First-principles data

crystal; symmetry; system; method; remark; result; expt.
NaO2(110) surface; Pa-3; 7.7 Å film; r2SCAN+D4; -; VBM depth below vacuum 4.1 eV; -
Pt2Ni; I4/mmm; -; DFT (r2SCAN); -; formation energy per atom -0.1 eV atom⁻¹; -
Ta3Ru; Pm-3n; -; r2SCAN+SOC; -; D(E) averaged from about 0.4 eV below to about 0.4 eV above EF 0.596 states/eV per atom; -
TaAuAg; -; (110)-oriented film, about 8 Å thick, with Cd for the outermost Ag; DFT (r2SCAN); -; work function 4.5 eV; -
ZrRu3C; R-3m; -; DFT (r2SCAN); -; D(E) averaged from about 0.4 eV below to about 0.4 eV above EF 0.310 states/eV per atom; -
zircon ScVO4; -; -; hybrid DFT (HSE06); -; "unit cell dimension a 6.789 Å; unit-cell parameter c 6.109 Å; density ρ 3.772 g/cm³; average nearest-neighbor distance 1.768 Å; mean Sc–neighbor distance (8 nearest neighbors) 2.251 Å"; a = 6.788, c = 6.139 Å (296 K, diffraction), density 3600 kg/m³
Au3GeSb(010) surface; P-1; 18.7 Å film; DFT-PBEsol; -; E_surf 0.5 J m-2; -
TaW5; C2/m; -; r2SCAN+SOC; doubtful: it includes the strain energy of another functional's geometry; formation energy per atom -0.1 eV atom⁻¹; -
beta-W; -; La_W defect (14-fold site), 1 in 32; hybrid DFT (HSE06); doubtful; substitution energy E_sub 5.3 eV; -
ordered Hg0.4Zn0.6Se0.4Te0.6(11-20) surface; R3m; 8.6 Å film; hybrid DFT (HSE06); -; CBM depth below vacuum 4.0 eV; -
Tl2MnSiSe4; I-42m; v_Si⁰ defect, 32-atom cell; DFT-PBEsol; not the ground state; "cell spin magnetic moment 16 Bohr magnetons; largest single-site spin moment (m_max) 4.032 Bohr magnetons"; -
LaCuIn; P31m; Zn_In defect, 1 in 9; BEEF-vdW; -; D(E) averaged from about 0.4 eV below to about 0.4 eV above EF 0.741 states/eV per atom; -